| formula | symmetry | case | method | remark | result | experimental value |
|---|---|---|---|---|---|---|
| calcium tin nitride CaSnN2 | R-3m | - | HSE06 hybrid DFT | - | formation energy from the elements -0.42 eV per atom | - |
| Pt2SiP6 | P21/c | - | r2SCAN meta-GGA | - | ε_elec from r2SCAN 18.75 | - |
| LiLaYTaO6 | Pc | - | r2SCAN meta-GGA | - | ρ 6.84 g/cm^3; energy above the lowest-energy combination of other phases 42 meV per atom; cohesive energy per atom 6.86 eV per atom | - |
| Sc5Os4In | P4/m | - | r2SCAN meta-GGA | - | ρ 10.50 g/cm^3; energy above the lowest-energy combination of other phases 25 meV per atom; cohesive energy per atom 5.97 eV per atom; DOS at the Fermi level 0.36 per eV per atom | - |
| SbB3N3Br3 | Pmn21 | - | r²SCAN+rVV10 | - | ρ 3.52 g/cm^3; energy above the lowest-energy combination of other phases 23 meV per atom; cohesive energy per atom 5.12 eV per atom | - |
| thallium rhenium oxide TlReO4 | I4_1/a | - | r2SCAN meta-GGA | - | volume 18.2 Å³/atom | TlReO4 (P21/c): volume 18.22 Å³/atom (diffraction) |
| CuCa2SbTe | P6_3/mmc | neutral Cu monovacancy (VCu), Cu-rich regime | r²SCAN+rVV10 | - | ΔEf -0.05 eV | - |
| Ta3Ga9Ca8BaSi6O42 | C2 | - | r²SCANh | - | computed energy band gap 5.60 eV | - |
| half-Heusler PtScSb | - | - | r²SCAN+rVV10 | - | bulk elastic modulus 128 GPa | - |
| copper rhodium oxide Cu6RhO8 | P-1 | - | r2SCAN meta-GGA | - | magnetic moment 0.06 Bohr magnetons per atom | - |
| sodium lutetium bismuth telluride Na2LuBiTe4 | P2/c | - | r²SCAN+rVV10 | - | magnetic moment 0.00 Bohr magnetons per atom | - |
| ZnMoSi2N4Cl2 | Pc | - | HSE06 hybrid DFT | - | volume 17.1 Å³/atom | - |
| chromium boride Cr3B2 | Cmmm | (111) facet, spin polarization neglected | r2SCAN meta-GGA | - | WF 5.12 eV | - |
| copper magnesium oxide Cu2Mg7O9 | I4/mmm | - | r²SCAN+U | - | G 109 GPa; tensile modulus 267 GPa | - |
| barium strontium germanide Ba3Sr4Ge13 | P2_1/m | - | r2SCAN meta-GGA | - | volume 26.9 Å³/atom | - |
| Y2O4 | C2/m | - | r²SCAN+rVV10 | - | bulk elastic modulus 148 GPa | - |
| ThMn2Pt3Sb3 | Imm2 | (130) surface | r2SCAN meta-GGA | perhaps lowered by a distortion | surface formation energy 0.90 J m-2 | - |
| SbF3 | Ama2 | - | optB86b-vdW | - | ρ 4.64 g/cm^3; energy above the lowest-energy combination of other phases -102 meV per atom | density 4.38 g/cm³ |
| tungsten oxide WO3 | Pmn2_1 | - | r2SCAN meta-GGA | - | ρ 6.35 g/cm^3; energy above the lowest-energy combination of other phases 8 meV per atom; cohesive energy per atom 6.43 eV per atom | WO3 (P21/c): density 7.16 g/cm³ (crystalline, approximate), cohesive energy 6.3217 eV per atom (standard enthalpy of atomisation at 298 K) |
| Ti8W17Al7 intermetallic | Fm-3m | - | r2SCAN meta-GGA | - | G 77 GPa; tensile modulus 207 GPa | - |
| GaKSiTe4 | P4/nbm | - | r²SCAN+rVV10 | - | formation energy from the elements -0.52 eV per atom | - |
| nickel indium telluride Ni6InTe2 | I4mm | - | r2SCAN meta-GGA | the magnetic order is undecided | maximum local moment m_max 0.26 μ_B; saturation magnetization 0.00 T; Fermi-level spin polarization magnitude 0.00 %; energy by which FM order is favored over the best competing order 0.0 meV per magnetic atom | - |
| sodium thorium zirconium telluride Na8Th3ZrTe12 | C2 | - | r2SCAN meta-GGA | - | G 16 GPa; tensile modulus 40 GPa | - |
| rubidium aluminum oxide Rb3AlO3 | P2_1/c | (010) facet | r2SCAN meta-GGA | - | IP 2.52 eV | - |